Calculated properties

According to r2SCAN+DMFT at 600 K with a fixed double counting, paramagnetic, TiWFe3Be [P6_3mc] (double counting: fixed, bands: r2scan, kelvin: 600) has a paramagnet's gap by DMFT of 0.0 eV, a paramagnet's largest lasting local moment along one axis by DMFT of 0.62 μB and a largest instantaneous local moment along one axis by DMFT of 1.82 μB.

At the r2SCAN level, Cu4MgO5 [C2/c] shows a density of 5.99 g/cm³, an energy above competing phases of 86 meV/atom and a cohesive energy of 4.27 eV/atom.

At the r2SCAN+U level, Mn4Os2O9 [P-3c1] shows a formation energy of -1.66 eV/atom.

According to r2SCAN, Zn3In2N4 [R-3m] has a density of 6.26 g/cm³, a cohesive energy of 3.17 eV/atom and a states at Fermi level of 0.085 per eV per atom.

At the HSE06 level, CsHgBi [Cmcm] shows a calculated band gap of 0.81 eV.

According to PET-MAD, harmonic, on a structure that the potential relaxed and DFT didn't, AuGeSe3 [Pm] has a lowest optical phonon at Γ (negative if imaginary) by a learned potential of 11 cm⁻¹, a highest phonon at Γ without the LO shift by a learned potential of 314 cm⁻¹, a lowest phonon among the waves that double the cell (negative if imaginary) by a learned potential of 3 cm⁻¹, a most imaginary phonon (negative, or 0 if there is none) by a learned potential of 0 cm⁻¹, a top of the phonon spectrum by a learned potential of 315 cm⁻¹ and a mean phonon frequency by a learned potential of 145 cm⁻¹.

According to r2SCAN, Mn2CoAlC [P4/mmm] has a largest atomic moment of 2.82 μB, a magnetisation of 1.43 T, a size of the spin polarisation at Fermi level of 37 % and a lead of parallel spins over the best other order of 11 meV per magnetic atom.

In the lab, Ga (Cmcm) shows a volume of 18.68 Å³/atom (257 K, diffraction). At the the learned potential PET-MAD, at its own relaxed structure and not DFT's level, Ga [R-3m] shows a volume in a learned potential, at its own relaxed structure of 19.09 Å³ per atom, a formation energy in a learned potential, at its own relaxed structures of 0.064 eV per atom and an energy above rivals in a learned potential, at its own relaxed structures of 64 meV per atom.

At the r2SCAN level, Ge2Si [C2/m] shows a density of 4.40 g/cm³, an energy above competing phases of 7 meV/atom and a cohesive energy of 4.14 eV/atom.

According to r2SCAN+U, V2MoO5 [C2/c] has a states at Fermi level of 0.125 per eV per atom.

According to r2SCAN+rVV10, Pd3Hg5Te [P-4m2] has a bulk modulus of 87 GPa.

According to r2SCAN, ZnAt2 [P-3m1] has a density of 7.33 g/cm³ and an energy above competing phases of 124 meV/atom.

According to r2SCAN+U+rVV10, BiCoGaO6 [P-31c] has a volume of 10.5 Å³/atom.

According to r2SCAN, CoSnSi2 [P-1] has a volume of 16.9 Å³/atom.

At the PBEsol level, FeBeB2 [Amm2] shows a bulk modulus of 254 GPa.

At the r2SCAN+rVV10 level, CuNiCoSnS4 [I-4] shows a calculated band gap of 0.26 eV.